Rh5InAs2 [Pbam]
functional: r²SCAN+rVV10
atomic volume: 15.5 Å^3/atom

Ga8Ti8O27S [P1], gap: HSE06, wavelength: 589, thickness: 500
functional: r²SCAN with independent particles and HSE06's gap, at 589 nm
real part of the refractive index at 589 nm (provided the direct gap exceeds the photon energy): 2.03
Δn at 589 nm (for hν < direct Eg): 0.149

hexagonal ZrN [P6_3/mmc], no spin
functional: r²SCAN+rVV10
atomic volume: 12.0 Å^3/atom
experimental value: ZrN (Fm-3m): volume 11.99 Å³/atom (diffraction)

sulvanite-type Cu3NbTe4
functional: r²SCAN
volumetric mass density: 6.22 g/cc
energy relative to competing phases: -101 meV per atom
cohesive energy of the solid: 3.76 eV/atom

monoclinic HgZn15Ga2Al2S16Cl12 [P2]
functional: r²SCAN+rVV10
bulk modulus B: 32 GPa

monoclinic La2CoHfO6 [P2_1/c]
functional: r²SCAN+U, with HSE06's ε∞
frequency of the highest optical mode at the Γ point (LO–TO splitting included): 692 cm⁻¹

orthorhombic TlTi6O4N4 [Pmmn]
functional: r²SCAN
atomic volume: 11.9 Å^3/atom

monoclinic NaBiTe2 [C2/c]
functional: r²SCAN+rVV10
calculated bandgap: 0.76 eV

(130)-oriented orthorhombic Zr3GeN surface [Cmcm]
functional: r²SCAN
surface energy σ: 1.62 J m-2

rhombohedral Lu3Au3Sb4 [R3m]
functional: r²SCAN
atomic volume: 25.6 Å^3/atom

triclinic GdGaAl22Ge6O48 [P1]
functional: r²SCAN
remark: the magnetic order is undecided
largest site-resolved magnetic moment: 6.81 Bohr magnetons

BiCdO2Br [P4mm]
functional: r²SCAN+rVV10
volumetric mass density: 6.82 g/cc
energy relative to competing phases: 29 meV per atom
cohesive energy of the solid: 3.49 eV/atom